First-principles data

When montroydite (HgO) (space group Pnma) is calculated with r2SCAN+D3(BJ), the V/N is 16.2 Å³ per atom. In the lab, it shows a volume of 16.07 Å³/atom (diffraction).
We ran rSCAN on NbTi2Si2Ge (space group P2/m) (remark: doubtful: it includes the strain energy of another functional's geometry) and found that its ΔEf is -0.46 eV/atom.
When Pb6SiC5 (space group Cm) is calculated with r2SCAN meta-GGA, the V/N is 21.9 Å³ per atom.
When In3GaTe2Se2 (space group F222) is calculated with DFT (PBE), the V/N is 30.4 Å³ per atom.
When rocksalt BaO is calculated with revTPSS (remark: without LO-TO splitting), the highest optical phonon frequency at Γ is 108 cm⁻¹. When BaO (Fm-3m) is measured, the highest zone-centre phonon is 146 cm⁻¹ (infrared TO mode).
We ran PBE+U on Cs2CuCrO4 (space group Cmc21) and found that its V/N is 20.1 Å³ per atom.
When MgCdZn2S4 (space group P3m1) (-1% uniaxial strain along [0001]) is calculated with DFT (PBE), the mean transverse normal strain is 0.284 %.
When VPtTe4 (space group P2/m) is calculated with DFT-LDA, the net spin moment is 0.26 Bohr magnetons per atom.
When CaMg2As2 (space group P-3m1) is calculated with MACE-MPA-0+D3(BJ) (machine-learned potential), the compression modulus is 59 GPa.
We ran DFT (PBEsol) on millerite (NiS) (-1% biaxial strain in the (0001) plane) and found that its relative change in the (0001) interplanar spacing is 0.780 %.
When CuGaO2 (space group Cmc21) (+1.5% biaxial strain in the (001) plane) is calculated with DFT (PBE), the density of states within about 0.2 eV of the Fermi energy is 0.354 states/eV per atom.
We ran r2SCAN meta-GGA on MgRh2Al (space group Fm-3m) (remark: without LO-TO splitting) and found that its highest optical phonon frequency at Γ is 346 cm⁻¹.
When In6TeSSe4 (space group Cm) (-3.6% biaxial strain in the (001) plane) is calculated with SevenNet-l3i5+D3(BJ) (machine-learned potential), the energy difference ΔE with respect to the unstrained lattice is 11.56 meV atom⁻¹ and the average in-plane normal stress (+ tensile, − compressive) is -1.836 GPa.
We ran PET-OMAD-S+D3(BJ) (machine-learned potential) on NaCl-type NaI and found that its aggregate compressional wave velocity VP is 2.911 km/s, its transverse sound velocity vt of the polycrystalline aggregate is 1.637 km/s and its Debye temperature ΘD from the average sound velocity is 173.6 K. As measured, it has a longitudinal speed of sound of 2.731 km/s (NaCl structure, polycrystal, derived from elastic constants and density, VRH average), a transverse speed of sound of 1.518 km/s (NaCl structure, polycrystal, derived from elastic constants and density, VRH average) and a Debye temperature of 164 K (cubic, single crystal).
When NbSeTe (space group P-6m2) (P-6m2 order with 30% unlike pairs) is calculated with PBE+D3(BJ) (remark: doubtful), the density of states within about 0.4 eV of the Fermi energy is 0.821 states/eV per atom.
We ran DFT (PBEsol) on CaSnMoO6 (space group P312) and found that its me* is 0.76 m₀.